hexagonal TaNbC₂ (P6̄m2, hexagonal), O_C defect (next to 3 Nb and 2 Ta), 25% O | optB88-vdW | N(E) within ~0.4 eV of E_F: 0.521 states/eV per atom
tetragonal Sr₃Sc₂Cu₂O₅S₂ (I4/mmm, tetragonal) | GGA-PBEsol | calculated largest energy gap near the Fermi level: 1.854 eV | calculated energy gap between occupied and unoccupied states: 1.854 eV [observed: optical gap = 3.1 eV (polycrystal, direct, bulk sample)]
hexagonal vanadium disilicide(0001) slab, 4.2 Å film | PET-OMat-S (machine-learned potential) | surface energy per unit area: 1.96 J m-2
rhombohedral MgZnSe₂(101̄0) slab (R3̄m, rhombohedral), 6.6 Å film | r²SCAN+rVV10 | VBM depth below vacuum: 5.06 eV
orthorhombic distrontium titanate (Sr₂TiO₄) (Immm, orthorhombic), neutral V_Sr defect, under -0.75% of biaxial strain in the (100) plane, 35-atom cell | GGA-PBEsol | cell spin magnetic moment: 2 μ_B | maximum site-projected spin moment: 0.190 μ_B
orthorhombic Al₂In₂Sb₃As (Cmm2, orthorhombic) | GGA-PBEsol | Voigt–Reuss–Hill shear modulus: 25.74 GPa | aggregate Young's modulus Y (VRH): 66.13 GPa | mixing enthalpy with respect to P4̄3m In₄Sb₃As and P4̄3m Al₄Sb₃As: 7.907 meV/atom | Poisson's ratio (Voigt–Reuss–Hill average): 0.285 | empirical Vickers hardness estimate: 3.886 GPa | v_L (polycrystal): 4.142 km s⁻¹
orthorhombic Ti₃VO₈ (C222, orthorhombic) | GGA-PBEsol | ΔE_f: -2.96 eV per atom
Ni2ZnGe (Fm-3m), neutral Ni-on-Zn antisite, 32-atom cell, from the pure elements | PET-OMat-S (machine-learned potential) | E_f: 0.08 eV
orthorhombic YAlSi(110) slab (Cmcm, orthorhombic), 3.7 Å film | GGA-PBEsol | average nearest-neighbor distance: 2.655 angstrom | vertical distance between the film's topmost and bottommost nuclei: 2.541 angstrom | minimum interatomic distance: 2.575 angstrom
hcp copper, neutral Cuᵢ defect, 36-atom cell | GGA-PBEsol | largest atomic shift in the host crystal: 1.203 angstrom
body-centered tetragonal zinc monoxide, neutral V_O defect, 32-atom cell | PBE+D3 | calculated largest energy gap near the Fermi level: 1.929 eV | calculated energy gap between occupied and unoccupied states: 1.929 eV [observed: undoped ZnO (P63mc): band gap = 3.37 eV (300 K)]
hexagonal zinc telluride (P6₃mc, hexagonal) | GGA-PBEsol | calculated VBM–CBM gap: 1.27 eV [observed: ZnTe (P63mc): band gap = 2.3 eV (nanostructure, micro-photoluminescence of single nanowires at room temperature)]
Sn4S7Se (Pm), sheet, 1 layer | PBE+D3(BJ) | ΔE_f: -0.43 eV per atom
monoclinic Ba₂CaB₂O₆(100) slab (C2/m, monoclinic), 4.2 Å film | PBE+D3(BJ) (remark: doubtful: it includes the strain energy of another functional's geometry) | surface energy per unit area: 1.21 J m-2
orthorhombic perovskite lanthanum scandium oxide(001) slab, 5.6 Å film | SevenNet-l3i5 (machine-learned potential) | surface energy per unit area: 1.04 J m-2
4H-germanium(0001) slab (P6₃/mmc, hexagonal), 6.6 Å film, hydrogen-capped | LDA | calculated VBM–CBM gap: 0.60 eV
BaReO3 (Pm-3m) | LAK | N(E) within ~0.4 eV of E_F: 0.593 states/eV per atom
orthorhombic AlGaPAs(010) slab (Pmc2₁, orthorhombic), 13.6 Å film | GGA-PBEsol | VBM depth below vacuum: 5.16 eV
orthorhombic GeSc₂SeTe₃(010) slab (Imm2, orthorhombic), 8.8 Å film | GGA-PBE | average nearest-neighbor distance: 2.723 angstrom | vertical distance between the film's topmost and bottommost nuclei: 6.388 angstrom | minimum interatomic distance: 2.594 angstrom
orthorhombic HfPtSi₂(010) slab (Pmc2₁, orthorhombic), 13.6 Å film | LDA | N(E) within ~0.2 eV of E_F: 0.594 states/eV per atom
BaHfS3 (I4/mcm) | r²SCAN | a: 6.951 angstrom | cell length c: 10.13 angstrom
hexagonal iron monogermanide(101̄0) slab, 14.3 Å film | GGA-PBE | N(E) within ~0.2 eV of E_F: 0.674 states/eV per atom | spin polarization near E_F: -33.29 % | maximum site-projected spin moment: 2.089 μ_B
CuPt-ordered Ga₂PAs (R3m, rhombohedral), neutral V_Ga defect (next to 1 As and 3 P), 28-atom cell | GGA-PBEsol | calculated largest energy gap near the Fermi level: 1.017 eV | calculated energy gap between occupied and unoccupied states: 0.000 eV [observed: undoped GaP0.5As0.5 (alloy, F-43m): band gap = 2.05 eV]
rock-salt ZrC (Fm-3m), (110) surface, 6.6 Å film | r²SCAN | work function Φ: 2.97 eV [observed: ZrC (Fm-3m): work function = 3.8 eV]